First-principles data

Formula & Symmetry & Case & measured & Method & Remark & Result \\
\hline
Ba4Zn2Sb3P & Cm & - & - & PBEsol & - & average volume per atom 32.8 Å³ per atom \\
Hg5ZnS2Te4 & P3m1 & in the Cd5ZnS2Te4 lattice & - & PET-OMAD-S (machine-learned potential) & - & lowest zone-center optical phonon frequency (negative if imaginary) 11.20 cm⁻¹ \\
Ti2V2Pt & I4/mmm & - & - & PBEsol & - & bulk modulus B_0 185 GPa \\
MnMo3S8 & R-3m & - & - & HSE06 & - & calculated electronic band gap 0.00 eV \\
YMg5Pd3Zn3 & Imm2 & - & - & PBEsol & - & lowest zone-center optical phonon frequency (negative if imaginary) -29.57 cm⁻¹ \\
YAu5 & P6/mmm & - & - & r2SCAN & - & ρλ product along [001] 8.526 10⁻¹⁶ Ω m² \\
Tl2Se5 & I4/m & - & - & PBEsol & - & conduction-band effective mass 0.44 m_0 \\
Mg3Y & Pm-3m & - & - & r²SCAN+rVV10 & - & average DOS within approximately ±0.2 eV of the Fermi level 0.794 states/eV per atom; ⟨v_F⟩ 4.977 10⁵ m/s; ħω_p (directional average) 5.009 eV; direction-averaged resistivity scaling figure of merit (ρ_0λ) 11.62 10⁻¹⁶ Ω m² \\
K2Li2SnTe4 & Fmm2 & under biaxial strain of +3.6% in the (001) plane, other dimensions fixed & - & PBEsol & - & lowest zone-center optical phonon frequency (negative if imaginary) 41.56 cm⁻¹ \\
NbWSbP & Imm2 & - & - & PBEsol & - & room-temperature resistivity 24.6 μΩ-cm \\
cassiterite (SnO2) & - & +2.4% (110) biaxial strain & unstrained SnO2 (P42/mnm): volume 11.92 Å³/atom (diffraction) & PBEsol & - & average volume per atom 12.7 Å³ per atom \\
Rb2K2Na4SeS3 & I4mm & - & - & r²SCAN+D4 & doubtful & directionally averaged hole effective mass (harmonic mean) 1.484 m_0 \\